Computed values

| crystal | space group | case | method | theoretical lowest direct bandgap [eV] | expt. |
|---|---|---|---|---|---|
| Ga2Te5 | I4/m | - | DD-r2SCANH+SOC | 1.631 | Ga2Te5 (I4/m): smallest direct gap 1.36 eV (film, optical absorption corrected for scattering) |
| GaAlTeS | P3m1, no. 156 | biaxially strained by -2.4% in the (0001) plane, cell otherwise fixed | GAM | 1.163 | - |